Computed values

With PET-OMAD-S (machine-learned potential), we obtain for KCNS in #57 (uniaxial [100] strain of +2%) a volume of 20.7 A^3/atom. Measurements on unstrained KCNS (Pbcm) find a volume of 20.93 Å³/atom (diffraction).

With PBEsol, we obtain for MgAsF5 in #71 a volume of 13.6 A^3/atom.

With rVV10, we obtain for carbon diselenide (CSe2) in #136 (P41212 starting geometry) a volume of 29.4 A^3/atom.

Calculations on Ag3In2Sn3 in #166 with WC yield a volume of 22.7 A^3/atom.

Calculations on Ru7Al3 in C2/m with r2SCAN yield a volume of 13.6 A^3/atom.

With r2SCAN, we obtain for TiV5Ge2 in #115 (at a pressure of 12 GPa) a volume of 12.9 A^3/atom.

Calculations on C18Br6 in #43 (at a pressure of 1.5 GPa) with SevenNet-l3i5+D3(BJ) (machine-learned potential) yield a volume of 17.7 A^3/atom. In experiments on C18Br6 (Fdd2) at ambient pressure, the volume is 19.28 Å³/atom (150 K, diffraction).

Calculations on Fe13CoIr2 in P4/mmm with MACE-MPA-0 (machine-learned potential) yield a volume of 12.3 A^3/atom.

With optPBE-vdW, we obtain for La12NiAuIn4 in #189 a volume of 31.9 A^3/atom.

Calculations on PuAl3 in R-3m (+2.4% uniaxial strain along [11-20]) with MACE-MPA-0 (machine-learned potential) (remark: not the ground state) yield a volume of 19.7 A^3/atom.

With PBEsol, we obtain for YPd5Al4 in #123 (uniaxial [100] strain of +0.75%) a volume of 15.3 A^3/atom.

Calculations on La2S2Te in R3m with optB88-vdW yield a volume of 32.3 A^3/atom.

With MS0, we obtain for BaZnAsF in #129 a volume of 21.4 A^3/atom.

Calculations on SrTaBiO6 in #149 with MACE-MPA-0 (machine-learned potential) yield a volume of 15.9 A^3/atom.

Calculations on CuAuBiSn2 in P3m1 with LDA yield a volume of 22.4 A^3/atom.

With SevenNet-0 (machine-learned potential), we obtain for CoPt3 in #129 a volume of 14.7 A^3/atom. In the lab, CoPt3 (Pm-3m) shows a volume of 14.06 Å³/atom (diffraction).